| formula | symmetry | system | functional | formation energy per atom [eV per atom] | measured |
|---|---|---|---|---|---|
| AlTa<sub>4</sub>S<sub>8</sub> | #194 | - | r2SCAN | -1.26 | - |
| RbNb<sub>4</sub>O<sub>10</sub> | #2 | - | r2SCAN | -2.81 | - |
| Ag2HgSiSe3S | Cm | - | r2SCAN+rVV10 | -0.32 | - |
| Th<sub>2</sub>CBr | #166 | - | r2SCAN+rVV10 | -0.96 | - |
| Al<sub>3</sub>NbO<sub>4</sub>(PO<sub>4</sub>)<sub>2</sub> | #20 | - | r2SCAN | -2.89 | - |
| Ca<sub>20</sub>Si<sub>8</sub>O<sub>33</sub>(CO<sub>3</sub>)<sub>3</sub> | #1 | - | r2SCAN | -3.10 | - |
| Ca<sub>6</sub>HgZn<sub>14</sub>Sb<sub>14</sub> | #147 | non-spin-polarized | HSEsol | -0.46 | - |
| CsLiWS<sub>4</sub> | #82 | - | HSE06+D3 | -0.99 | - |
| Ti<sub>4</sub>NiCd<sub>4</sub> | #139 | - | r2SCAN | -0.11 | - |
| Ba<sub>13</sub>Hg<sub>2</sub>Te<sub>13</sub> | #139 | - | r2SCAN | -1.95 | - |
| Sn<sub>3</sub>GeTe<sub>4</sub> | #160 | - | r2SCAN+rVV10 | -0.21 | - |
| CaNi<sub>9</sub>Al<sub>10</sub> | #156 | - | r2SCAN | -0.61 | - |
| Li<sub>2</sub>TeS<sub>3</sub> | #14 | - | r2SCAN | -0.80 | - |
| K<sub>3</sub>V(O<sub>2</sub>)<sub>4</sub> | #121 | - | r2SCAN | -1.43 | - |
| KFeO<sub>2</sub> | #198 | - | PBEsol | -1.51 | KFeO2 (Pbca): formation enthalpy -691 kJ/mol (298 K, thermochemical tables) |
| La<sub>2</sub>SnSb<sub>2</sub>Te<sub>3</sub> | #129 | - | r2SCAN+rVV10 | -1.19 | - |
| Nb<sub>5</sub>As<sub>6</sub> | #187 | - | r2SCAN | -0.66 | - |
| TcSn7InAg15Se8S16 | P1 | - | r2SCANh | -0.33 | - |
| Cd<sub>2</sub>SiTe<sub>4</sub> | #82 | - | r2SCAN+rVV10 | -0.33 | - |
| GeV<sub>2</sub>O<sub>6</sub> | #136 | - | r2SCAN+U | -2.28 | - |
| Mg<sub>9</sub>Sb<sub>2</sub>AsN<sub>3</sub> | #123 | - | r2SCAN+rVV10 | -0.82 | - |
| ZnSi<sub>2</sub>O<sub>5</sub> | #13 | - | r2SCAN+rVV10 | -2.67 | - |
| Pr2Pt6Ga | P63/mmc | - | r2SCAN | -0.89 | - |
| Be<sub>4</sub>ON<sub>2</sub> | #227 | - | r2SCAN+rVV10 | -1.57 | - |